Computed values

LiMnF4 [C2/m, no. 12] by r²SCAN+U → E_f -2.94 eV per atom
LaHf4Mo2 [Pm, no. 6] by DFT (r2SCAN) → net magnetization 0.01 μ_B/atom
MnGe(20-23) [P63/mmc, no. 194] by DFT (r2SCAN) → electron work function 4.55 eV
CuAuO(SeO3) [P-1, no. 2] by r²SCAN+rVV10 → volume per atom 14.0 A^3/atom
Hg9(AsO4)4 [R3c, no. 161] by r²SCAN+rVV10 → E_f -0.92 eV per atom
Hf8CoPd9Sn8 [F-43m, no. 216] by DFT (r2SCAN) → E_f -0.68 eV per atom
Cu2Se3(111) [Fdd2, no. 43] by DFT (r2SCAN) → specific surface energy 0.09 J m-2
Zn2As2O7 [C2/m, no. 12] by DFT (r2SCAN) → volume per atom 11.9 A^3/atom [measured: Zn2As2O7 (C2/c): volume 12.13 Å³/atom (240 K, diffraction)]
NaWSi2 [Cmcm, no. 63] by DFT (r2SCAN) → volume per atom 18.1 A^3/atom
ThFe2(11-20) [P63/mmc, no. 194] by DFT (r2SCAN) → specific surface energy 1.53 J m-2
MgRu2Se5 [Pca21, no. 29] by r²SCAN+rVV10 → theoretical electronic band gap 0.91 eV
FeNi2Ge3 [Pnma], (121) surface by DFT (PBEsol) → specific surface energy 1.74 J m-2